First-principles data

At the WC level, VPd (P4/mmm) shows a ρλ perpendicular to the c-axis of 7.000 10⁻¹⁶ Ω m² and a ρ_0 × λ (∥ c) of 7.716 10⁻¹⁶ Ω m².
According to DFT-r2SCAN, MgMoF6 (R-3) (remark: doubtful: it relaxed to a cell whose proportions differ from the given one's by over 8%) has a lowest Γ-point phonon frequency excluding acoustic modes (imaginary reported as negative) of 102.8 cm-1.
According to DFT-r2SCAN, La6Cu2SiGeSe14 (P3) (-1.2% uniaxial strain along [1-100]) (remark: doubtful: the cell may not be fully relaxed; without LO-TO splitting) has a highest Γ-point phonon frequency of 435 cm-1.
According to DFT-r2SCAN, ZrMn2O6 (P-31m) (remark: not the ground state) has a lowest Γ-point phonon frequency excluding acoustic modes (imaginary reported as negative) of 197.7 cm-1.
According to DFT-PBEsol, CdTiTeO6 (P312) has a ΔE_f of -1.78 eV per atom.
According to DFT-PBEsol, Cd2In2O5 (R3m) has a bulk modulus of 131 GPa.
At the DFT (LDA) level, AuPd4 (I4/mmm) shows an atomic volume of 14.7 Å³/atom.
According to GW (G₀W₀@HSE06), h-BN (P63/mmc) (+3.6% uniaxial strain along [1-100]) has a calculated min. direct gap of 6.681 eV. Experiment gives BN (hexagonal (h-BN), P63/mmc) a smallest direct gap of 6.45 eV (film, doped, 300 K, photocurrent excitation spectroscopy).
At the mBJ level, Cd2ZnS2Se (Imm2) shows a calculated min. direct gap of 2.574 eV.
At the SevenNet-0 (machine-learned potential) level, AgAuSn8 (C222) shows a polycrystalline shear modulus in the Voigt-Reuss-Hill approximation of 6.88 GPa, a Young's modulus E in the Hill approximation of 19.67 GPa, a highest Γ-point phonon frequency of the simulation cell of 111.6 cm-1, a Hill-averaged Poisson ratio of 0.430, a v_L (polycrystal) of 2.675 km/s and a polycrystalline shear wave velocity of 0.939 km/s.
At the DFT (LDA) level, SrGeTe2 (R-3m) shows a ΔE_f of -0.84 eV per atom.
At the GW (G₀W₀@HSE06) level, BaSiTeO6 (P-6c2) shows a calculated min. direct gap of 6.982 eV.
According to r²SCAN+rVV10, W3HfSe4Te4 (Pmm2) has an electronic density of states near the Fermi level (within about 0.4 eV) of 0.305 states/eV per atom.
According to PET-MAD-S 1.6 (machine-learned potential), Li2NaInI4 (P2/m) has a bulk modulus of 18 GPa.
According to HISS, In2SbSe (P4/mmm) has an electronic density of states near the Fermi level (within about 0.2 eV) of 0.272 states/eV per atom.
At the DFT-HSE06 level, In4NAs3 (P3m1) (with the lattice vectors of In4NP3) shows a calculated energy gap of 0.00 eV.